Computed values

We ran GGA-PBE on Pd (palladium) (No. 225) and found that its volume is 15.3 Å³/atom. In experiments on Pd (Fm-3m), the volume is 14.75 Å³/atom (diffraction).
We ran SCAN on pyrite-type HAlO2 (uniaxially strained by +1.6% along [001]) and found that its volume is 6.7 Å³/atom. Experiment gives unstrained HAlO2 (Pnma) a volume of 7.38 Å³/atom (diffraction).
We ran MACE-MPA-0 (machine-learned potential) on YScBN3 (No. 6) (remark: doubtful: it relaxed to a cell whose proportions differ from the given one's by over 8%) and found that its volume is 12.5 Å³/atom.
We ran GGA-PBE on Ga5P3As2 (R3m) (-1.2% biaxial strain in the (0001) plane) and found that its volume is 21.5 Å³/atom.
When TaWC2 (No. 123) is calculated with CHGNet 0.3.0 (machine-learned potential), the volume is 10.9 Å³/atom.
When zinc-blende indium phosphide (No. 216) (uniaxially strained by -1% along [110]) is calculated with Vashishta (force field), the volume is 25.2 Å³/atom. In experiments on unstrained InP (F-43m), the volume is 25.03 Å³/atom (diffraction).
We ran MACE-MPA-0 (machine-learned potential) on Ni3Sn2Bi2 (No. 8) (-2% equibiaxial strain in (010)) and found that its volume is 19.5 Å³/atom.
When ZnAl2SiO6 (No. 164) (under an applied pressure of 4.5 GPa) is calculated with PBE+D3(BJ), the volume is 9.8 Å³/atom.
We ran GGA-PBE on L10 AuCu (No. 123) and found that its volume is 15.0 Å³/atom. Experiment gives it a volume of 14.39 Å³/atom (diffraction).
When InSc3O6 (No. 6) is calculated with GGA-PBE, the volume is 12.8 Å³/atom.
When AgBiSe2 (silver bismuth selenide) (No. 123) is calculated with GGA-PBEsol, the volume is 24.1 Å³/atom. In the lab, AgBiSe2 (R-3m) shows a volume of 24.77 Å³/atom (diffraction).
When RbLaS2 (No. 166) (-1% equibiaxial strain in (0001)) is calculated with WC, the volume is 29.4 Å³/atom. Measurements on unstrained RbLaS2 (R-3m) find a volume of 30.54 Å³/atom (293 K, diffraction).